{"formula": "PbCdPt", "case": "slab model of the (110) surface, ≈9 Å thick, Cd → Ag substitution at the outermost Cd sites", "xc": "revPBE", "remark": "doubtful", "electronic DOS in a window of about ±0.2 eV centered on the Fermi energy [states/eV per atom]": 0.490}
{"formula": "Al₂GaInSb₄", "sg": "Pm, no. 6", "case": "mercury on the aluminum site (site 1 of 2), 1 out of 8", "xc": "PBE", "energy of substitution [eV]": 0.8}
{"formula": "SnSi₇C₈", "sg": "F4̄3m, no. 216", "xc": "PBE", "formation energy from the elements [eV/atom]": 0.0}
{"formula": "(112̄0) Co₂Fe surface", "sg": "P6̄m2, no. 187", "case": "3.7 Å thick film", "xc": "r2SCAN", "magnetization M [μB per atom]": 2.3}
{"formula": "(100) Ag₂Sc surface", "sg": "I4/mmm, no. 139", "case": "7.1 Å thick film", "xc": "PBE", "surface formation energy [J/m^2]": 1.4}
{"formula": "NaLiClBr", "sg": "R3m, no. 160", "case": "tellurium on the bromine site, doped at 1 in 7, biaxially strained by -1.5% in the (0001) plane", "xc": "PBEsol", "net μ_spin per cell [μB]": 1, "largest on-site spin moment [μB]": 0.742}
{"formula": "alpha-PbO", "sg": "P4/nmm, no. 129", "case": "nanosheet, thickness of 2 layers", "xc": "PBE0@PBE", "electron affinity (EA) [eV]": 1.8}
{"formula": "tausonite (TiSrO₃)", "case": "bismuth on the strontium site, 1 out of 8", "xc": "PBE", "energy of substitution [eV]": 5.6}
{"formula": "MgBeZn4Se6", "sg": "P3m1", "case": "Sb substituting for Zn (site 1 of 4), 1 in 12", "xc": "PET-OMat-S (machine-learned potential)", "energy of substitution [eV]": 2.8}
{"formula": "Al₂ZnMg₂Si₃N₈", "sg": "Pm, no. 6", "xc": "PBEsol", "density [g/cm^3]": 3.594, "average nearest-neighbor distance [Å]": 1.812, "unit-cell parameter a [Å]": 5.520, "length of lattice vector b [Å]": 3.059, "c-axis length [Å]": 9.978, "β (conventional cell) [deg]": 92.65}
{"formula": "Pb₄SSe₂Te", "sg": "Pmm2, no. 25", "case": "neutral tellurium on the sulfur site, 32-site supercell, all Δμ = 0 relative to the elemental phases", "xc": "optB88-vdW", "E_form [eV]": 0.5}
{"formula": "GaIn₂YN₄", "sg": "Cm, no. 8", "case": "neutral vacancy on the gallium sublattice, 32 atoms per supercell", "xc": "r2SCAN", "mean outward displacement of first-shell atoms from the defect site [Å]": 0.326, "greatest distance moved by any host atom [Å]": 0.393}
{"formula": "(100) GaIn₂Sb₃ surface", "sg": "I4̄m2, no. 119", "case": "6.9 Å thick film", "xc": "MACE-MPA-0 (machine-learned potential)", "surface formation energy [J/m^2]": 0.4}
{"formula": "(100) ZrHfO₄ surface", "sg": "Pmmn, no. 59", "case": "7.2 Å thick film", "xc": "PBE", "computed energy gap [eV]": 3.6}
{"formula": "rhombohedral Bi2Se3", "sg": "R-3m", "case": "sheet, 2 layers", "xc": "LDA", "electron affinity (EA) [eV]": 5.2}
{"formula": "(001) TiHfSi surface", "sg": "Cmcm, no. 63", "case": "8.6 Å thick film", "xc": "PBEsol", "average nearest-neighbor distance [Å]": 2.645, "film thickness measured between the outermost atomic centers [Å]": 6.322, "shortest nearest-neighbor distance [Å]": 2.595}
{"formula": "cristobalite-type BAsO₄", "sg": "I4̄, no. 82", "xc": "SevenNet-0+D3(BJ) (machine-learned potential)", "cell volume per atom [A^3/atom]": 12, "measured": "volume = 11.26 Å³/atom (diffraction)"}
{"formula": "BiSbTe₂", "sg": "P3m1, no. 156", "case": "selenium on the antimony site (site 1 of 3), 1 out of 9", "xc": "PBE+D3(BJ)", "unit-cell parameter a [Å]": 4.275, "c-axis length [Å]": 24.73, "avg. dopant–NN distance (3 neighbors) [Å]": 2.855, "atomic volume change ΔΩ/Ω0 [%]": -0.786}
{"formula": "Al₆Cu₂Ru", "sg": "P3̄m1, no. 164", "case": "neutral aluminum on the ruthenium site, 36 atoms per supercell", "xc": "SCAN", "electronic DOS in a window of about ±0.4 eV centered on the Fermi energy [states/eV per atom]": 0.325}
{"formula": "(112̄0) CrTiC₂ surface", "sg": "R3̄m, no. 166", "case": "5.9 Å thick film", "xc": "SevenNet-l3i5 (machine-learned potential)", "surface formation energy [J/m^2]": 2.5}
{"formula": "SiGe₂C", "sg": "P4̄m2, no. 115", "xc": "GFN1-xTB (tight binding)", "electronic DOS in a window of about ±0.4 eV centered on the Fermi energy [states/eV per atom]": 0.125}
{"formula": "(110) AlGaAs₂ surface", "sg": "Pmn2₁, no. 31", "case": "3.6 Å thick film", "xc": "LDA", "E_vac − E_VBM [eV]": 5.0}
{"formula": "Pb₈TeSSe₆", "sg": "P2/m, no. 10", "xc": "GFN1-xTB (tight binding)", "transverse sound velocity vt of the polycrystalline aggregate [km s⁻¹]": 2.288, "elastic Debye temperature θD [K]": 256.2}
{"formula": "Ta2W2SSe7", "sg": "Pm", "xc": "r2SCAN+rVV10", "electronic DOS in a window of about ±0.4 eV centered on the Fermi energy [states/eV per atom]": 0.317}
{"formula": "TiCl₄", "sg": "P2/c, no. 13", "xc": "LDA", "cell volume per atom [A^3/atom]": 22, "measured": "TiCl4 (P21/c): volume = 29.62 Å³/atom (150 K, diffraction)"}
{"formula": "CdAg₂Li", "case": "slab model of the (110) surface, roughly 9 angstroms thick", "xc": "PBE", "electronic DOS in a window of about ±0.2 eV centered on the Fermi energy [states/eV per atom]": 0.388}
{"formula": "Zn₃SeTe₂", "sg": "I4̄m2, no. 119", "xc": "PBEsol", "unit-cell parameter a [Å]": 4.195, "c-axis length [Å]": 17.71}
{"formula": "Ni2B", "sg": "I4/mcm", "xc": "LDA", "electronic DOS in a window of about ±0.2 eV centered on the Fermi energy [states/eV per atom]": 0.589}
{"formula": "BaSr2Nb3O9", "sg": "P-3m1", "xc": "PBEsol", "density [g/cm^3]": 6.176, "average nearest-neighbor distance [Å]": 2.180, "unit-cell parameter a [Å]": 5.714, "c-axis length [Å]": 6.991, "mean interatomic distance between strontium and its 12 nearest neighbouring atoms [Å]": 2.849, "mean interatomic distance between barium and its 12 nearest neighbouring atoms [Å]": 2.870}
{"formula": "HfZrTiN3", "sg": "C2", "xc": "PBEsol", "unit-cell parameter a [Å]": 5.432, "length of lattice vector b [Å]": 9.405, "c-axis length [Å]": 3.134, "density [g/cm^3]": 9.128, "average nearest-neighbor distance [Å]": 2.188, "mean interatomic distance between titanium and its 6 nearest neighbouring atoms [Å]": 2.198}
{"formula": "(112̄0) 3R-InAgO₂ surface", "case": "9.9 Å thick film", "xc": "vdW-DF-cx", "electron affinity (EA) [eV]": 4.6}
{"formula": "CoPt2NiSi2", "sg": "R3m", "case": "(11-20) surface, 3.8 Å film", "xc": "PBEsol", "work function [eV]": 4.8}